Simulation summary

crystal & space group & functional & result & measured \\
\hline
scheelite VDyO$_4$ & - & r2SCAN & incompressibility 162 GPa & bulk modulus 153 GPa (powder, high-pressure XRD in boron nitride) \\
MgSc$_3$C & P6$_3$/mmc, No. 194 & r2SCAN & resistivity × MFP, worst axis 60.4 ×10⁻¹⁶ Ω m²; charge-current spin polarization P$_j$ -53 % & - \\
Ag$_3$PtLa$_2$ & Pmm2, No. 25 & r2SCAN & color coordinate L* 75; a* 2; CIE b* 6; chroma in the CIE L*a*b* colour space 7 & - \\
IrMg$_{13}$ & C2/m, No. 12 & r2SCAN & color coordinate L* 91; a* 0.00; CIE b* 0.00; chroma in the CIE L*a*b* colour space 0.00 & - \\
Mg4NiRh & I422 & r2SCAN & magnitude of the Ni quadrupole coupling constant 33.0 MHz; highest-frequency Ni NQR line 16.5 MHz; principal component of the electric field gradient at the rhodium site -13.5 ×10²¹ V/m²; Rh-site field-gradient asymmetry parameter 0.00 & - \\
Sn$_2$Na$_2$RbBr$_7$ & Imm2, No. 44 & r2SCAN+rVV10 & electron density-of-states effective mass 0.77 m_0; N$_C$ (300 K) 1.7e+19 cm⁻³; energy separation to the next conduction band 0.05 eV; m$_h$* 0.20 m_0; hole density-of-states effective mass 0.61 m_0; valence-band effective DOS at 300 K 1.2e+19 cm⁻³ & - \\
BeNaAsO$_4$ & I$\bar{4}$, No. 82 & r2SCAN & number of electrons in occupied 4s states per As atom 0.6; mean energy of the filled arsenic 4s states measured from the valence band edge -8.09 eV; number of electrons in occupied 4p states per As atom 1.2; mean energy of the filled arsenic 4p states measured from the valence band edge -4.33 eV; number of electrons in occupied 2p states per O atom 5.0; mean energy of the filled oxygen 2p states measured from the valence band edge -1.86 eV & - \\
MgAg$_2$TeS$_4$ & Imma, No. 74 & r2SCAN & principal component of the electric field gradient at the magnesium site 0.30 ×10²¹ V/m²; Mg-site field-gradient asymmetry parameter 0.57; magnitude of the Mg quadrupole coupling constant 1.43 MHz; highest-frequency Mg NQR line 0.407 MHz; principal component of the electric field gradient at the tellurium site -5.67 ×10²¹ V/m²; Te-site field-gradient asymmetry parameter 0.76 & - \\
CaLaNi4 & F-43m & r2SCAN & principal component of the electric field gradient at the calcium site 0.00 ×10²¹ V/m²; principal component of the electric field gradient at the lanthanum site 0.00 ×10²¹ V/m²; principal component of the electric field gradient at the nickel site -2.99 ×10²¹ V/m²; Ni-site field-gradient asymmetry parameter 0.00; magnitude of the Ni quadrupole coupling constant 11.7 MHz; highest-frequency Ni NQR line 5.86 MHz & - \\
AcYLi$_2$Te$_4$ & P2/m, No. 10 & r2SCAN+rVV10 & E above hull 48 meV/atom; cohesion energy 4.22 eV per atom; ρ 5.61 g cm⁻³; formation energy with SOC -1.532 eV per atom & - \\
Ca2FeGaO5 & Pnma & r2SCAN+U & C$_{44}$ 72.6 GPa; C$_{55}$ 59.5 GPa; C$_{66}$ 67.8 GPa & - \\
USrN$_2$ & R$\bar{3}$m, No. 166 & r2SCAN & density of states at the Fermi level with spin-orbit coupling 0.61 per eV per atom & - \\